Computed values

compound & symmetry & system & functional & remark & result & experiment \\
\hline
Bi3Sb3Se4Te5 & Cm, no. 8 & - & MACE-MPA-0+D3(BJ) (machine-learned potential) & without LO-TO splitting & top zone-centre optical mode 180 cm⁻¹ & - \\
Heusler MnRh2Ge & Fm-3m & (110) surface, 6.4 Å film & PBEsol & - & vacuum work function 4.70 eV & - \\
Al6MoTi & C2/m, no. 12 & - & PBE & - & a-axis lattice constant 9.303 Å; b-axis length 3.798 Å; unit-cell parameter c 7.667 Å; ρ_calc 4.110 g/cm3; mean nearest-neighbour distance 2.695 Å; β (conventional cell) 114.2 ° & - \\
NiTa2S5 & Cmcm, no. 63 & 2D form, number of layers: 1 & rev-vdW-DF2 & - & computed Eg 0.00 eV & bulk NiTa2S5 (Cmcm): band gap 0.3 eV (single crystal, 15 K, electronic Raman scattering) \\
Li4C2PN3 & Amm2, no. 38 & - & PET-OMat-S (machine-learned potential) & - & heat of formation -0.54 eV/atom & - \\
Ni9PtMn2 & P4/mmm, no. 123 & - & MACE-MPA-0 (machine-learned potential) & - & Voigt–Reuss–Hill shear modulus 95.30 GPa; VRH Young's modulus 245.7 GPa; C11 281.2 GPa; C12 154.4 GPa; C13 150.4 GPa; C33 272.8 GPa & - \\
SnGeSi3 & R3m, no. 160 & In incorporated on the Sn sublattice (site 2 of 2), site fraction 1/6 & r²SCAN+rVV10+SOC & doubtful: it includes the strain energy of another functional's geometry & energy of substitution 0.40 eV & - \\
Si3Ge2Sn & P3m1 & (11-20) surface, 4.1 Å film, hydrogen-capped & RPBE & doubtful: it includes the strain energy of another functional's geometry & surface formation energy with respect to the bulk and H2 molecules 0.049 J/m2 & - \\
TiSiN2O & Cm, no. 8 & - & MACE-MPA-0 (machine-learned potential) & - & Debye temperature from elastic wave velocities 605.5 K & - \\
Al2Ga2In2SbAs5 & C2, no. 5 & - & PBEsol & - & ρ_calc 4.987 g/cm3; mean nearest-neighbour distance 2.513 Å; a-axis lattice constant 5.884 Å; b-axis length 17.69 Å; unit-cell parameter c 5.883 Å; β (conventional cell) 90.06 ° & - \\
PtMo & Pmma, no. 51 & (001)-oriented surface, 19.6 Å thick & LDA & - & surface energy 2.63 J/m2 & - \\
Au2O3 & Fdd2, no. 43 & (010)-oriented surface, 13.0 Å thick & PBE & - & computed Eg 0.23 eV & - \\
Sr4HfTiZr2O12 & P4/m & - & MACE-MPA-0 (machine-learned potential) & - & mean atomic volume 13.8 Å^3/atom & - \\
InGaSe2 & R3m & sheet, 2 layers & PBE+D3(BJ) & doubtful & ionisation energy 5.73 eV & - \\
Zn2Mg3O5 & C2/m, no. 12 & - & PBE & doubtful: it includes the strain energy of another functional's geometry & heat of formation -2.18 eV/atom & - \\
Zn3TeO2 & Cmc21, no. 36 & - & MACE-MPA-0 (machine-learned potential) & - & mean atomic volume 16.3 Å^3/atom & - \\
TiZrSr2O6 & I4/m, no. 87 & Ca incorporated on the Sr sublattice, site fraction 1/6 & r2SCAN & - & a-axis lattice constant 5.627 Å; unit-cell parameter c 8.105 Å; ⟨dNN⟩ (dopant site, 12-fold coordination) 2.819 Å; change in average atomic volume -0.949 % & - \\
HfSn2 & P6222 & (0001) surface, 7.6 Å film & r2SCAN & - & vacuum work function 4.03 eV & - \\
AgScO2 & P63/mmc, no. 194 & Mg incorporated on the Ag sublattice, doped with 25% magnesium & PBE & - & a-axis lattice constant 3.239 Å; unit-cell parameter c 12.38 Å; ⟨dNN⟩ (dopant site, 2-fold coordination) 1.992 Å; change in average atomic volume -0.363 % & - \\
AuPd & R-3m, no. 166 & Pt incorporated on the Au sublattice, +0.8% (0001) biaxial strain ({111} of the parent cubic lattice), 1 out of 16 replaced & revPBE & doubtful & density of electronic states g(E) within roughly 0.4 eV on either side of the Fermi level 0.701 states/eV per atom & - \\
HfZrN2 & P4/mmm, no. 123 & (110)-oriented surface, 4.5 Å thick & PBEsol & - & surface energy 1.71 J/m2 & - \\
GaIn3P3As & Cm, no. 8 & Zn incorporated on the In sublattice (site 2 of 3), site fraction 1/12 & r2SCAN & - & a-axis lattice constant 15.22 Å; b-axis length 4.096 Å; unit-cell parameter c 7.101 Å; ⟨dNN⟩ (dopant site, 4-fold coordination) 2.407 Å; change in average atomic volume -1.669 % & - \\
W2Ta2CN3 & P3m1, no. 156 & (11-20)-oriented surface, 5.8 Å thick & PBEsol & - & computed Eg 0.00 eV & - \\
Heusler Fe2MnSi & - & (110)-oriented surface, 5.8 Å thick & PET-OMat-S (machine-learned potential) & - & surface energy 2.25 J/m2 & - \\
Cd2SSe & P3m1, no. 156 & Ga incorporated on the Cd sublattice (next to 1 S and 3 Se), site fraction 1/16 & BLYP & doubtful: it includes the strain energy of another functional's geometry & energy of substitution 0.57 eV & - \\
MnLiAs & P4/nmm, no. 129 & neutral Mn-site vacancy, 24-atom host supercell & PBEsol & - & mean outward NN displacement Δr around the defect -0.068 Å; largest displacement of a host atom 0.110 Å & - \\
Sc3YO6 & R3, no. 146 & neutral Y-site vacancy, 40-atom host supercell & PBEsol & - & mean outward NN displacement Δr around the defect 0.283 Å; largest displacement of a host atom 0.334 Å & - \\
AlFeLa2O6 & R-3, no. 148 & - & MACE-MPA-0 (machine-learned potential) & not the ground state & Voigt–Reuss–Hill shear modulus 81.00 GPa; VRH Young's modulus 208.7 GPa; C11 282.9 GPa; C12 122.7 GPa; C13 93.70 GPa; C33 293.7 GPa & - \\
Ni2Pt2SiGe3 & Pm, no. 6 & Pb incorporated on the Pt sublattice (next to 5 Ge, 4 Ni and 1 Si), site fraction 1/8 & r²SCAN+rVV10 & doubtful: it includes the strain energy of another functional's geometry & energy of substitution 4.54 eV & - \\
Be4CdS3Se2 & R3m, no. 160 & (11-20)-oriented surface, 7.2 Å thick & HSE06 & - & electron affinity χ 2.89 eV & - \\
SiC & R-3m, no. 166 & (11-20)-oriented surface, 6.1 Å thick & non-SCC DFTB (tight binding) & - & surface energy 2.33 J/m2 & SiC (phase not stated): mean surface energy 2.8 J/m² (ceramic) \\
InSe & R3m, no. 160 & 2D form, 2 monolayers & PBE+D3 & - & ionisation energy 5.61 eV & - \\